{"compound": "(110)-oriented WGeSi surface", "space_group": "I4mm", "system": "4.6 Å film", "method": "DFT (PBE)", "work function [eV]": 4.37}
{"compound": "cadmium indium aluminum oxide (CdInAlO4)", "space_group": "R3m", "method": "DFT (PBE)", "remark": "doubtful", "static dielectric constant": 10.8}
{"compound": "Bi2Sb4Te9", "space_group": "P1", "system": "As(Te) center (site 3 of 9), 1 in 18", "method": "r²SCAN+rVV10", "calculated widest gap near the Fermi level [eV]": 0.394, "calculated gap between filled and empty levels [eV]": 0.000}
{"compound": "chromium iron bromide (CrFeBr6)", "space_group": "R3", "method": "DFT-LDA", "remark": "not the ground state", "calculated band gap [eV]": 0.00}
{"compound": "(110)-oriented HP3-SiS2 surface", "system": "11.7 Å film", "method": "DFT (PBE)", "ionization potential [eV]": 6.73}
{"compound": "NiPt5Ge3Si", "space_group": "Amm2", "system": "Sn(Ge) center (7-fold site), 1 in 9", "method": "DFT (PBEsol)", "density of states within about 0.4 eV of the Fermi level [states/eV per atom]": 0.392}
{"compound": "cesium selenide (Cs2Se3)", "space_group": "Cmc21", "method": "DFT (PBE)", "calculated band gap [eV]": 0.76}
{"compound": "InGaP2", "space_group": "Cm", "method": "PET-OMAD-S (machine-learned potential)", "energy of mixing from GaP and InP in the P63mc structure [meV/atom]": 8.073}
{"compound": "zinc-blende GaN", "system": "Se(N) center, 1 in 16", "lab value": "undoped GaN (zincblende, F-43m): band gap 3.23 eV (298 K)", "method": "DFT (PBE)", "calculated widest gap near the Fermi level [eV]": 1.086, "calculated gap between filled and empty levels [eV]": 0.000}
{"compound": "hcp Sc", "space_group": "P63/mmc", "lab value": "volume 24.81 Å³/atom (diffraction)", "method": "PET-OMAD-S (machine-learned potential)", "volume [Å³/atom]": 23.6}
{"compound": "Ge2CO2", "space_group": "I-4m2", "system": "sheet, 3 layers", "method": "PBEsol+D3(BJ)", "ionization potential [eV]": 7.44}
{"compound": "niobium silicide (NbSi2)", "space_group": "P3212", "system": "neutral V(Si) center, 27-atom cell, Nb-rich", "method": "DFT (PBEsol)", "formation energy [eV]": 1.95}
{"compound": "(11-20)-oriented AlIn2P2As surface", "space_group": "P3m1", "system": "6.2 Å film", "method": "DFT (PBE)", "surface energy [J/m2]": 0.59}
{"compound": "PtNi5", "space_group": "Pmmm", "system": "(110) surface, 6.3 Å film", "method": "DFT (PBE)", "magnetic moment [μB/atom]": 0.68}
{"compound": "W3Ge2Si4", "system": "(100)-oriented film, about 12 Å thick ({112} on the underlying tetragonal axes)", "method": "DFT (PBE)", "calculated band gap [eV]": 0.00}
{"compound": "rock-salt AlAs", "space_group": "Fm-3m", "system": "neutral As(Al) center, 54-atom cell, Al-rich", "method": "DFT (PBEsol)", "remark": "doubtful", "formation energy [eV]": 1.30}
{"compound": "lithium arsenide (Li3As)", "space_group": "P6/mmm", "system": "(11-20) surface plane, 11.3 Å film", "method": "DFT (PBE)", "surface energy [J/m2]": 0.52}
{"compound": "nickel tin antimonide (Ni3Sn2Sb2)", "space_group": "C2/m", "system": "(001) surface plane, 10.2 Å film", "method": "DFT (PBEsol)", "work function [eV]": 4.46}
{"compound": "WMoO6", "space_group": "Pmc21", "system": "sheet, 1 layer", "method": "rVV10", "remark": "doubtful", "electron affinity [eV]": 7.59}
{"compound": "ordered Mg0.75Zn0.25O", "space_group": "C2/m", "system": "neutral V(Zn) center, 32-atom cell", "method": "DFT (PBEsol)", "mean outward shift of the defect site's first shell of neighbours [Å]": 0.122, "largest shift of a host atom [Å]": 0.126}
{"compound": "chromium sulfide (CrS2)", "space_group": "I-42d", "method": "PET-OMat-S (machine-learned potential)", "formation energy [eV/atom]": -0.35}
{"compound": "intermetallic Fe9CoPt2", "space_group": "P2/m", "system": "neutral V(Fe) center (site 6 of 6), 24-atom cell", "method": "DFT (PBEsol)", "density of states within about 0.4 eV of the Fermi level [states/eV per atom]": 0.856, "spin polarisation near the Fermi level [%]": -47.52, "net spin moment of the cell [μB]": 51.33, "largest spin moment on one atom [μB]": 2.837}
{"compound": "lithium platinum osmium oxide (Li2PtOsO6)", "space_group": "R-3", "method": "DFT (PBE)", "lattice constant a [Å]": 5.137, "lattice constant c [Å]": 13.35}
{"compound": "chromium molybdenum nitride (CrMoN2)", "space_group": "P-3m1", "method": "DFT (r2SCAN)", "volume [Å³/atom]": 9.0}